Simulation summary

Formula  Symmetry  Case  Theory  Remark  Result  expt.
InAlAs2  Pmn21  on the lattice of GaAlAs2  DFT-PBE  doubtful  mean high-frequency relative permittivity 10.75; direction-averaged n(0) 3.279  -
MgO (magnesium oxide)  Fm-3m  (111) biaxial strain, ε∥ = +3%, ε⊥ = 0  DFT (LDA)  -  mean high-frequency relative permittivity 3.261; direction-averaged n(0) 1.806; Δn (ne − no) -0.013  unstrained MgO (Fm-3m): electronic permittivity = 2.95 (table mostly at 300 K); unstrained MgO (fcc, Fm-3m): refractive index = 1.736 (at 589 nm)
ZnPbS2  Pmmn  -  DFT-PBEsol  doubtful  mean high-frequency relative permittivity 14.08; direction-averaged n(0) 3.753  -
ordered In0.4Al0.6P  Imm2  (100) plane strained biaxially by +1%  DFT-PBEsol  doubtful  mean high-frequency relative permittivity 9.340  -
w-boron nitride  P63mc  -  DFT-PBE  -  mean high-frequency relative permittivity 4.543; direction-averaged n(0) 2.131; Δn (ne − no) 0.037  BN (F-43m): electronic permittivity = 4.5; BN (hexagonal layered (hBN), P63/mmc): size of the birefringence = 0.9 (single crystal, at 250 nm, optically negative, imaging spectroscopic ellipsometry); BN (phase not stated): refractive index = 2.07 (at 1.22e+06 nm, millimetre-wave)
Zn2CdMgSe4  Cm  -  DFT-PBEsol  doubtful  mean high-frequency relative permittivity 6.672; direction-averaged n(0) 2.583  -
ordered Mg0.25Zn0.75O  P3m1  (0001) biaxial strain, ε∥ = +1%, ε⊥ = 0  DFT-PBE  doubtful  mean high-frequency relative permittivity 4.489  -
TaNbN2  Imm2  -  DFT-PBE  doubtful  mean high-frequency relative permittivity 23.20; direction-averaged n(0) 4.817  -
VCa2N3  C2/c  -  r2SCAN+D3(BJ)-ATM  -  mean high-frequency relative permittivity 6.359; direction-averaged n(0) 2.522  -
Na2Cd3Te4  P-43m  at 0.5 GPa  DFT-PBEsol  doubtful  mean high-frequency relative permittivity 7.447  -
KGaF4 (potassium tetrafluorogallate)  I-4m2  -  DFT-PBE  -  mean high-frequency relative permittivity 1.948  -
ordered AlP0.5As0.5  P3m1  (11-20) plane strained biaxially by -4.5%  DFT-PBEsol  doubtful  mean high-frequency relative permittivity 9.130; direction-averaged n(0) 3.022  -
cubic aluminum antimonide  -  (111) plane strained biaxially by +1.2%  DFT-PBEsol  doubtful  mean high-frequency relative permittivity 12.23; direction-averaged n(0) 3.497  unstrained AlSb (F-43m): electronic permittivity = 10.3 (286 K); unstrained AlSb (zincblende, F-43m): refractive index = 3.4 (at 785 nm)
ordered Ge0.5Si2.5N4  F-43m  -  DFT (LDA)  -  mean high-frequency relative permittivity 5.463; direction-averaged n(0) 2.337; Δn (ne − no) 0.000  -
TiSiC2  P3m1  +1% biaxial strain in the (0001) plane  DFT (LDA)  doubtful  mean high-frequency relative permittivity 12.91; direction-averaged n(0) 3.592  -
half-Heusler NiTiSi  -  +1.6% [111] uniaxial strain  DFT-PBE  doubtful  mean high-frequency relative permittivity 21.81; direction-averaged n(0) 4.670  -
CdSc2S4  Fd-3m  -  DFT-PBEsol  doubtful  mean high-frequency relative permittivity 7.657; direction-averaged n(0) 2.767  -
sphalerite zinc telluride  -  -  DFT-r2SCAN  -  mean high-frequency relative permittivity 7.840  electronic permittivity = 7.28 (sphalerite)
vacancy-ordered double perovskite rubidium hexabromostannate  -  pressurized to 3 GPa  DFT-PBEsol  doubtful  mean high-frequency relative permittivity 4.302; direction-averaged n(0) 2.074  -
4H-zinc selenide  -  (0001) plane strained biaxially by +2.4%  DFT-PBEsol  doubtful  mean high-frequency relative permittivity 7.497; direction-averaged n(0) 2.738  unstrained ZnSe (F-43m): electronic permittivity = 5.9, refractive index = 2.62
half-Heusler HfPdSn  F-43m  -  DFT-PBEsol  doubtful  mean high-frequency relative permittivity 18.79; direction-averaged n(0) 4.335  -
ordered GaSe0.5S0.5  P-3m1  -  PBE+D3(BJ)  doubtful  mean high-frequency relative permittivity 7.163; direction-averaged n(0) 2.676  GaSe0.5S0.5 (alloy, P63/mmc): electronic permittivity = 6.21 (single-oscillator fit of optical refractive index)
orthorhombic barium titanate  -  +1.5% [001] uniaxial strain  DFT-PBE  -  mean high-frequency relative permittivity 5.755; direction-averaged n(0) 2.399  unstrained BaTiO3 (P4mm): electronic permittivity = 5.8 (square of refractive index); unstrained BaTiO3 (orthorhombic, Amm2): refractive index = 2.395 (at 589 nm, least principal value)
HfNF  F-43m  -1.2% uniaxial strain along [111]  r2SCAN+D3(BJ)-ATM  -  mean high-frequency relative permittivity 5.612  -